Calculated properties

Formula	Symmetry	Case	Theory	Remark	Result	experiment
TiO2-II	Pbcn	(010) surface, 8.4 Å film	DFT-PBE	-	theoretical energy gap 2.61 eV	TiO2 (Pbcn): optical gap 3.18 eV (nanostructure, roughly, taken as an indirect gap, at an unstated temperature, by EELS and diffuse reflectance, on a nanocrystalline powder)
Hf3N4Zr	Pm-3m	-	WC	doubtful: it includes the strain energy of another functional's geometry	mixing energy relative to ZrN and HfN in the Fm-3m structure -1.773 meV atom⁻¹	-
PtSe4Sn	P-3m1	-	DFT (LDA)	-	mean density of states in a window of roughly ±0.4 eV centred on E_F 0.222 states/eV per atom	-
Cl4MgZn	C2/m	-	PBE+D3(BJ)	-	lowest q = 0 optical phonon frequency ν_opt (minus sign if imaginary) 92.79 cm⁻¹	-
N3NbTaTi	Pmm2	neutral Ta-on-Ti antisite, 24 atoms/cell	DFT (LDA)	-	mean density of states in a window of roughly ±0.4 eV centred on E_F 0.363 states/eV per atom	-
rock-salt OZn	Fm-3m	Cu at the Zn position, substituted fraction x = 1/16	DFT-PBEsol	-	length of lattice vector a 4.276 Å; doped-site bond distance d_avg, averaged over the 6 nearest neighbours 2.136 Å; atomic volume change ΔΩ/Ω_0 0.090 %	-
B2 RuSc	-	-	PET-MAD-S 1.6 (machine-learned potential)	-	cell volume per atom 16.3 Å³ per atom	volume 16.43 Å³/atom (diffraction)
Cl8I3Sb	P-1	Se at the Cl position (site 2 of 4), substituted fraction x = 1/24	PBE+D3(BJ)	-	substitution energy E_sub 1.42 eV	-
full-Heusler GeLiPd2	-	Al at the Ge position, doped with 25% aluminum	DFT-r2SCAN	-	length of lattice vector a 6.017 Å; doped-site bond distance d_avg, averaged over the 8 nearest neighbours 2.602 Å; atomic volume change ΔΩ/Ω_0 -0.526 %	-
Al2Cu	Cmmm	neutral vacant Cu site, 36 atoms/cell	DFT-PBEsol	-	mean density of states in a window of roughly ±0.4 eV centred on E_F 0.358 states/eV per atom	-
Si2TiZr (100) surface	Pmn2_1	thickness t = 7.5 Å	DFT-PBEsol	doubtful: it includes the strain energy of another functional's geometry	surface energy γ 2.07 J/m2	-
Cs	-	thin (110)-oriented layer, thickness ~8 Å, Ba replacing the outermost Cs atoms	r2SCAN+D3(BJ)	-	work function Φ 2.42 eV	-
Se4SnTa	P2/m	freestanding sheet, 1 ML	DFT (LDA)	-	work function Φ 5.48 eV	-
Bi2O6ScTi	R3	-	optB86b-vdW	doubtful: the cell and its end members may not have kept one structure	mixing energy relative to BiScO3 and BiTiO3 in the R3c structure 16.72 meV atom⁻¹	-
Si4TiZr (110) surface	F222	thickness t = 6.4 Å	RPBE	-	work function Φ 3.84 eV	-
HfGeO4	I41/a	Al substituting for Ge, 1 in 4	r2SCAN+rVV10	-	theoretical widest band gap in the vicinity of the Fermi level 4.635 eV; theoretical ε(lowest unoccupied) − ε(highest occupied) 0.000 eV	-
rock-salt NTi (001) surface	-	thickness t = 16.8 Å	DFT-PBE	-	mean density of states in a window of roughly ±0.2 eV centred on E_F 0.416 states/eV per atom	-
rock-salt MgO (001) surface	-	thickness t = 4.2 Å	DFT-PBE	-	theoretical energy gap 3.45 eV	bulk MgO (rock-salt, Fm-3m): band gap 7.8 eV (approximate)
Ag3Pt	Pm-3m	(111) surface, 4.6 Å film	DFT-PBE	-	work function Φ 4.88 eV	-
Bi4CaCdO12	Pm	neutral vacant O site (site 6 of 8), pure-element reservoirs, 36-atom supercell	DFT-PBEsol	-	formation energy 1.05 eV	-
Cd3SSe2	Cm	-	HSE06@PBE	-	theoretical widest band gap in the vicinity of the Fermi level 1.565 eV; theoretical ε(lowest unoccupied) − ε(highest occupied) 1.565 eV	-
Al2NiTi (100) surface	I4/mmm	thickness t = 6.5 Å	DFT-PBE	-	mean density of states in a window of roughly ±0.2 eV centred on E_F 0.953 states/eV per atom; spin polarization around the Fermi energy 25.09 %; largest single-site spin moment (m_max) 0.619 μB	-
AlN3ScY	P2/m	-	DFT (LDA)	doubtful: the gap is so narrow that the bands may be inverted	electron band mass 0.26 m₀	-
FeB-type TiSi	Pnma	-	WC	-	mean density of states in a window of roughly ±0.2 eV centred on E_F 0.299 states/eV per atom	-